Simulation summary

Formula, Space group, System, Method, Result, experiment
K2HgAs, No. 194, (10-10) plane strained biaxially by +1%, DFT-PBEsol, mean atomic volume 30.8 Å³/atom, -
rock-salt RbH, Fm-3m, -, GW (G₀W₀@PBE), computed band gap 5.25 eV, "band gap = 4.91 eV (powder, optical transmission)"
Co2Ag, No. 139, (001) plane strained biaxially by -2.4%, MACE-MPA-0 (machine-learned potential), mean atomic volume 13.3 Å³/atom, -
SbBiN2O, Cc, +5.4% shear strain between [010] and [001], DFT (r2SCAN), total energy per atom referenced to zero strain 5.718 meV/atom; shearing stress 1.940 GPa, -